We ran r²SCAN+U on a random alloy of Sr2V0.5Ti0.5O4 in I4/mmm and found that its volume per atom is 13.5 Å3/atom. When a random alloy of BaW<sub>0.35</sub>Mo<sub>0.65</sub>O<sub>4</sub> in I4<sub>1</sub>/a, tetragonal is calculated with r²SCAN, the volume per atom is 16.8 Å3/atom. We ran r²SCAN+U on a random alloy of Ni0.625Cr0.375O in Fm-3m (remark: The cell didn't keep the structure that is given, since it was strained by 10%, so its values are those of a distorted form) and found that its volume per atom is 10.0 Å3/atom. When a random alloy of Nb0.5Tb0.5B2 in P6/mmm is calculated with r²SCAN, the volume per atom is 10.5 Å3/atom. We ran r²SCAN on a random alloy of IrSc<sub>0.267</sub>Al<sub>0.733</sub> in Pm-3m, cubic and found that its volume per atom is 14.2 Å3/atom. When vanadyl trifluoride (VOF<sub>3</sub>) in P1, triclinic is calculated with r²SCAN+rVV10, the volume per atom is 12.1 Å3/atom. In experiments on VOF3 (P21/c), the volume is 13.02 Å³/atom (183 K, diffraction). When In4Te3 in Pnnm is calculated with r²SCAN+rVV10, the volume per atom is 32.1 Å3/atom. Experiment gives it a volume of 31.62 Å³/atom (diffraction). We ran r²SCAN on a random alloy of SrZr0.25Sn0.75O3 in Pnma and found that its volume per atom is 13.4 Å3/atom. When YInBr6 in C2 is calculated with r²SCAN+rVV10, the volume per atom is 32.6 Å3/atom. When a random alloy of LaV0.5Y0.5O3 in Pnma is calculated with r²SCAN+U, the volume per atom is 13.7 Å3/atom. We ran r²SCAN on a random alloy of Zr<sub>0.5</sub>Sc<sub>0.5</sub>N in Fm-3m, cubic (remark: Its Zr was calculated without spin, though such an ion may have a moment. In our three tests the state with spin was the lower, so these values may be a wrong state's) and found that its volume per atom is 11.7 Å3/atom. We ran r²SCAN on gamma-Mo<sub>4</sub>O<sub>11</sub> in Pnma, orthorhombic and found that its volume per atom is 15.2 Å3/atom. Experimentally, it has a volume of 15.04 Å³/atom (diffraction). When a random alloy of Mg<sub>0.75</sub>Sc<sub>0.25</sub>Pd<sub>3</sub> in Pm-3m, cubic is calculated with r²SCAN, the volume per atom is 15.3 Å3/atom. We ran r²SCAN+U on LuTiO<sub>3</sub> perovskite and found that its volume per atom is 11.3 Å3/atom. When CuInCr4Se8 in F-43m is calculated with r²SCAN, the volume per atom is 21.5 Å3/atom. When PbPuTiO<sub>6</sub> in P-31c, trigonal is calculated with r²SCAN, the volume per atom is 14.8 Å3/atom.